[DFT (PBE)] tetragonal Pb2HfTiO6 (P4mm), under biaxial strain of -1.5% in the (100) plane: direction-averaged hole mass m_h (harmonic mean) = 0.542 m_0, strain energy = 4.366 meV/atom, half-trace of the in-plane stress tensor (compression negative) = -3.163 GPa
[DFT (PBEsol)] tetragonal GaAl2Sb3 (I-4m2), +1% axial strain in the [001] direction: average Poisson strain = -0.325 %
[PET-OMat-S (machine-learned potential)] tetragonal PtPdGeSi (P4mm): E_f = -0.4 eV per atom
[rev-vdW-DF2] monoclinic ordered Sn0.25Ge0.75Se (Pm): electron effective mass m* = 0.23 m_0
[GFN1-xTB (tight binding)] Ga2AlPAs2 (I-4m2), -3.6% biaxial strain in the (100) plane, other dimensions held: strain energy = 30.72 meV/atom, half-trace of the in-plane stress tensor (compression negative) = -6.583 GPa
[RPBE] trigonal Cd3MgS2Se2 (P3m1): direction-averaged hole mass m_h (harmonic mean) = 0.419 m_0, polycrystalline shear modulus in the Voigt-Reuss-Hill approximation = 14.78 GPa, Young's modulus (Voigt–Reuss–Hill average) = 40.14 GPa, stiffness matrix element C11 = 68.44 GPa, stiffness matrix element C12 = 40.40 GPa
[SevenNet-l3i5 (machine-learned potential)] monoclinic CdIn2Se2Te2 (C2), -1.5% axial strain in the [100] direction: strain energy = 1.058 meV/atom, stress along the uniaxial loading direction (positive for tension) = -0.676 GPa
[revPBE] VO2(B) (C2/m): density of electronic states g(E) within roughly 0.4 eV on either side of the Fermi level = 0.414 states/eV per atom, electron spin polarization in an energy window around E_F = 94.74 %, highest spin moment of any atom = 0.839 Bohr magnetons
[Stillinger-Weber (force field)] hexagonal zinc monosulfide (P63mc), under biaxial strain of +0.8% in the (0001) plane: V/N = 20 Å³ per atom [measured: unstrained ZnS (16-layer polytype, P63mc): volume 19.78 Å³/atom (diffraction)]
[PET-OMat-S (machine-learned potential)] hexagonal beryllium difluoride (P6222): ΔE (vs. P3121 phase) = 2.78 meV/atom
[r2SCAN meta-GGA] paraelectric LiNbO3 (R-3c): unit-cell parameter a = 5.185 Å, cell length c = 13.68 Å, theoretical density = 4.624 g/cm³, average nearest-neighbour interatomic distance = 1.967 Å [measured: a = 5.138, c = 13.499 Å (diffraction); LiNbO3 (R3c): density 4700 kg/m³, or 4.7 g/cm³ (single crystal, trigonal 3m)]
[LAK] orthorhombic WPtO4 (Cmmm): calculated bandgap energy = 0.0 eV
[PET-OMat-S (machine-learned potential)] gallium monosulfide, sheet, ε_biax = +3.6% in plane (remark: without LO-TO splitting): highest Γ-point phonon frequency = 322 cm⁻¹
[RPBE] trigonal titanium orthosilicate (P-3m1): E_f = -2.7 eV per atom
[r2SCAN meta-GGA] tetragonal Na2La2Si3O10 (I4/mmm): E_f = -3.0 eV per atom
[DFT (PBE)] tetragonal Ta5Ge3 (I4/mcm), ε_biax = +1% in the (001) plane, all other strains zero: calculated bandgap energy = 0.0 eV [measured: unstrained Ta5Ge3 (α, I4/mcm): band gap 0 eV (metallic, no gap)]
[revPBE] trigonal ordered Mg0.5Zn0.5O (P3m1): calculated direct gap E_g,dir = 1.915 eV [measured: Mg0.5Zn0.5O (alloy, P63mc): band gap 4.5 eV (film)]
[DFT (PBEsol)] CuTlSe2 (I-42d), -0.75% biaxial strain in the (001) plane: V/N = 25 Å³ per atom [measured: unstrained CuTlSe2 (I-42d): volume 24.81 Å³/atom (diffraction)]
[r2SCAN+rVV10] tetragonal copper monoxide (P42/mmc), cell parameters taken from AgO: density of electronic states g(E) within roughly 0.2 eV on either side of the Fermi level = 0.601 states/eV per atom, Fermi velocity averaged over the Fermi surface = 2.843 10⁵ m/s
[DFT (PBEsol)] tetragonal ZrMnAuIn (P4mm): magnetic moment = 0.7 Bohr magnetons per atom
[DFT (PBEsol)] monoclinic Pb4SSe2Te (Pm): electron effective mass m* = 0.37 m_0
[PBE+D3(BJ)] monoclinic ordered WS0.75Se1.25 (Pm): direction-averaged hole mass m_h (harmonic mean) = 0.745 m_0
[DFT (PBE)] rocksalt indium(II) selenide: theoretical density = 6.186 g/cm³, average nearest-neighbour interatomic distance = 2.963 Å, unit-cell parameter a = 5.926 Å, ⟨d⟩ from the Se site to its 6 NNs = 2.963 Å [measured: InSe (phase not stated): density 5.55 g/cm³]
[RPBE] KLaSn2O6 (P4/mmm) (remark: doubtful: it includes the strain energy of another functional's geometry): E_f = -1.9 eV per atom